DFT results

Within r²SCAN+rVV10, thallium oxychloride (TlOCl) (#166) is found to have a calculated band-gap energy of 1.18 eV.

Within r²SCAN+rVV10, FeTeI (#24) is found to have a magnetization M of 0.00 Bohr magnetons per atom.

vanadium(III) oxybromide (VOBr) (#87) was studied in DFT (PBE), where its volume equals 17.5 Å³ per atom. As measured, VOBr (Pmmn) has a volume of 17.92 Å³/atom (diffraction).

Sc3Ni3Al2Si (#189) was studied in the learned potential PET-OMATPES, at its own relaxed structure and not DFT's, where its volume after relaxation with a machine learning potential equals 15.60 Å³ per atom, its E_f (MLIP energies, MLIP-relaxed geometries) equals -0.537 eV/atom and its formation energy with respect to competing phases, with relaxations and energies from the same ML interatomic potential equals 187 meV atom⁻¹.